- Zn (R$\bar{3}$m): r2SCAN+rVV10 magnetic moment 0.0 μB per atom
- CsRb3V4F12 (P63/mmc): r2SCAN+U formation energy -3.0 eV per atom
- GeSiTi$_{6}$ (P$\bar{4}$): r²SCAN bulk modulus 130 GPa
- Ba$_{4}$SrH$_{4}$(CN$_{2}$)$_{3}$ (C2/m): an estimate of Ce³⁺'s light (PBEsol ΔSCF and a learned potential's force constants, scaled to measurement) estimated energy of Ce³⁺'s 5d-4f emission 2.77 eV
- CsLuO$_{8}$W$_{2}$ (P$\bar{3}$m1): r²SCAN magnetic moment 0.0 μB per atom
- O$_{7}$Sb$_{2}$Zr(111) surface (C2/c): r²SCAN surface energy 1.2 J/m²
- B1 OZn: the study of doping limits (r2SCAN, against HSE06's band edges) n-type doping limit below the conduction-band bottom -0.46 eV, p-type doping limit above the valence-band top 0.72 eV, lower doping limit -0.46 eV
- La$_{2}$O$_{6}$Se (C2/c): HSE06 computed band gap 5.5 eV